Calculated properties

We ran AM05 on TiNb5W2C4 in Pm (uniaxial strain ε = +1.6% along [001]) and found that its electronic DOS in a window of about ±0.4 eV centered on the Fermi energy is 0.431 states/eV per atom, its strain energy is 3.771 meV/atom and its tension-positive uniaxial stress is 5.856 GPa.
When Ni2AuSn in P4_2/mmc is calculated with PBE, the ΔE_f is 0.0 eV/atom.
We ran r2SCAN on HgZnS2 in P63mc (+6.75% shear strain between [1-100] and [0001]) and found that its calculated minimum direct band gap is 0.785 eV.
When ZrMoN2 in Pmm2 is calculated with PBEsol, the electronic DOS in a window of about ±0.2 eV centered on the Fermi energy is 0.112 states/eV per atom.
When ZnBC in P-6m2 is calculated with PET-OMat-S (machine-learned potential), the average volume per atom is 10 Å3/atom.
When Ag2CuAl in I-4m2 is calculated with PBEsol, the unit cell dimension a is 3.854 Å, the c lattice constant is 7.976 Å, the theoretical density is 8.584 g/cm³ and the nearest-neighbor distance averaged over all atoms is 2.725 Å.
We ran PBEsol on Pb5Sn5S6Te4 in Cm (+2.4% biaxial strain parallel to (100), zero out-of-plane strain) and found that its nearest-neighbor distance averaged over all atoms is 2.884 Å, its minimum first-shell distance around Te is 3.043 Å and its distance from Te to its farthest first-shell neighbor is 3.442 Å.
Experimentally, unstrained Si3N4 (Fd-3m) has a band gap of 4.85 eV (powder, soft X-ray emission and absorption). When beta-silicon nitride (uniaxial strain ε = +3.6% along [1-100]) is calculated with revPBE, the calculated minimum direct band gap is 4.512 eV.
Experiment gives SnTe (Fm-3m) a volume of 31.45 Å³/atom (diffraction). When rock-salt tin telluride is calculated with LDA, the average volume per atom is 30 Å3/atom.
When BaSrZr2O6 in Pmm2 is calculated with HSEsol, the calculated electronic band gap is 4.7 eV.
When Sc2HfGeO7 in Cm (under 5 GPa) is calculated with PBE, the average electron effective mass is 0.55 m0.
When HfTa2W2Cr in C2/m is calculated with PBEsol (remark: without LO-TO splitting), the highest-frequency Γ mode without LO–TO splitting is 354 cm-1.
We ran r2SCAN on K2CdCrF7 in Imma and found that its largest local spin magnetic moment μ_spin is 2.870 Bohr magnetons.
We ran PBE on Hf2ZrSiO8 in P-4m2 (remark: doubtful: it includes the strain energy of another functional's geometry) and found that its ΔE_f is -3.0 eV/atom.
When TiMoSe3Te in P3m1 is calculated with PBE+D3(BJ), the electronic DOS in a window of about ±0.2 eV centered on the Fermi energy is 0.311 states/eV per atom.
When löllingite-type ruthenium diarsenide (uniaxial strain ε = -1.5% along [010]) is calculated with r2SCAN (remark: without LO-TO splitting), the highest-frequency Γ mode without LO–TO splitting is 310 cm-1.
When Cd6S3Se2Te in P4/mmm (under 8 GPa) is calculated with PBE, the volumetric change is -9.611 %.
When Ba2ZrSnO6 in P4/mmm is calculated with PBE, the ΔE_f is -2.7 eV/atom.
When C40 chromium disilicide (-2.25% biaxial strain parallel to (0001), zero out-of-plane strain) is calculated with LDA, the strain energy is 20.20 meV/atom and the mean biaxial stress (tension positive) is -13.57 GPa.
When In4TeSeS2 in P3m1 is calculated with LDA, the average volume per atom is 28 Å3/atom.
We ran PBE+D3(BJ) on CrI2 in P21 (-2% uniaxial strain along [100]) and found that its magnetization M is 0.0 μ_B/atom.
When ordered PbSe0.25S0.75 in Pm-3m (+2.4% biaxial strain parallel to (001), zero out-of-plane strain) is calculated with PBE, the lowest ω_opt(Γ) (< 0 if imaginary) is -70.51 cm-1.
When ordered GeTe0.25Se0.75 in R3m (under 4 GPa) is calculated with PBEsol (remark: without LO-TO splitting), the highest-frequency Γ mode without LO–TO splitting is 165 cm-1.
We ran SevenNet-0 (machine-learned potential) on La2FeHfS6 in Fm-3m and found that its average volume per atom is 20 Å3/atom.
As measured, ZrCl4 (P2/c) has a formation enthalpy of -231.9 kcal/mol, or -2.011 eV/atom (298 K). We ran RPBE on zirconium tetrachloride in C2/c (remark: doubtful: it includes the strain energy of another functional's geometry) and found that its ΔE_f is -1.8 eV/atom.
We ran Stillinger-Weber (force field) on Zn3SeTe2 in P3m1 and found that its bulk modulus is 67 GPa.
We ran LDA on BaCdOS in Cmcm and found that its calculated electronic band gap is 1.4 eV.
Experimentally, unstrained Cs2GeCl6 (Fm-3m) has a volume of 29.56 Å³/atom (diffraction). We ran PBEsol on Cs2GeCl6 in Fm-3m (-2.25% biaxial strain in the (001) plane) and found that its average volume per atom is 29 Å3/atom.
We ran SevenNet-l3i5 (machine-learned potential) on PtAgGa4 in P4/mmm and found that its ΔE_f is -0.2 eV/atom.
As measured, Ga0.75Al0.25As (alloy, F-43m) has a band gap of 1.81 eV (film, 300 K, direct, reflectivity). When ordered Ga0.75Al0.25As in Cm is calculated with HSE06@PBE, the calculated minimum direct band gap is 1.507 eV.
We ran PBE on magnesium hafnate in R3c and found that its lowest ω_opt(Γ) (< 0 if imaginary) is 152.7 cm-1, its ε_∞ (isotropic average) is 4.048, its long-wavelength refractive index n_∞ averaged over polarisation directions is 2.012 and its birefringence (n_e − n_o) is -0.022.
We ran PET-OMAD-S (machine-learned potential) on Al2Mo in P-3m1 and found that its ΔE_f is -0.2 eV/atom.